Calculations on In5C3N in P63mc (-0.75% biaxial strain in the (10-10) plane) with DFT (r2SCAN) yield a volume of 17 A^3/atom.

Calculations on Ca3SnHf2O9 in P4/mmm (at 1.5 GPa) with DFT (PBEsol) yield a volume of 13 A^3/atom.

With rev-vdW-DF2, we obtain for Lu2CCl2 in R-3m a volume of 20 A^3/atom.

Calculations on ordered SnS0.2Te0.8 in Imm2 (pressurized to 2 GPa) with PET-MAD-S 1.6 (machine-learned potential) yield a volume of 30 A^3/atom.

With hybrid DFT (HSE06), we obtain for Pt7Co in Fm-3m (biaxial ε∥ = -1%, (001) plane) (remark: doubtful) a volume of 15 A^3/atom.

With rev-vdW-DF2, we obtain for TaW3S8 in P-6m2 a volume of 18 A^3/atom.

With DFT (r2SCAN), we obtain for SiO2 in I4/m a volume of 9 A^3/atom. In the lab, SiO2 (P3121) shows a volume of 12.56 Å³/atom (diffraction).

With hybrid DFT (HSE06), we obtain for Cs2CaSnO4 in P1 a volume of 18 A^3/atom.

Calculations on C6H4BCl3N2Se in C2/m (pressurized to 4.5 GPa) with r2SCAN+rVV10 yield a volume of 12 A^3/atom. As measured, C6H4BCl3N2Se (C2/m) at ambient pressure has a volume of 14.43 Å³/atom (296 K, diffraction).

With hybrid DFT (HSE06), we obtain for In3ZnAsSe4 in P1 (P1 ordered phase, 39% dissimilar pairs) a volume of 28 A^3/atom.

Calculations on InAl3Se2Te4 in Imm2 with DFT (PBEsol) yield a volume of 25 A^3/atom.

Calculations on Hg3MgS4 in Amm2 with DFT (r2SCAN) yield a volume of 25 A^3/atom.

With BLYP, we obtain for CrBO4 in I-4 a volume of 14 A^3/atom.

Calculations on Zn4Hg3Te7 in R3m with BEEF-vdW yield a volume of 34 A^3/atom.

With r2SCAN+D3(BJ), we obtain for CH6N3O4Re in P-1 (pressurized to 4 GPa) a volume of 9 A^3/atom. Experiment gives CH6N3O4Re (P-1) at ambient pressure a volume of 10.30 Å³/atom (100 K, diffraction).

With DFT (r2SCAN), we obtain for AlIn3P2Sb2 in Amm2 (uniaxial strain ∥ [100]: -2%) a volume of 28 A^3/atom.

Calculations on BiPd2Te3 in P-3m1 with HISS yield a volume of 25 A^3/atom.

With HSE06+D3, we obtain for 3R-WS2 in R3m a volume of 18 A^3/atom. Measurements on it find a volume of 17.74 Å³/atom (diffraction).

With DFT (PBEsol), we obtain for RbKCs2Se6 in Cm a volume of 33 A^3/atom.

Calculations on Mg5Na in P6/mmm with DFT (PBEsol) yield a volume of 27 A^3/atom.

With vdW-DF3-opt1, we obtain for MnMo2Hf in F-43m a volume of 15 A^3/atom.

With r2SCAN+D4, we obtain for SbS in P-3m1 a volume of 26 A^3/atom.

With SevenNet-0 (machine-learned potential), we obtain for Zn2AuCdY4 in Pmm2 (biaxial ε∥ = +0.75%, (100) plane) a volume of 24 A^3/atom.

Calculations on AgZnPO4 in I-4 with hybrid DFT (HSE06) yield a volume of 14 A^3/atom. Measurements on AgZnPO4 (P21/c) find a volume of 14.08 Å³/atom (296 K, diffraction).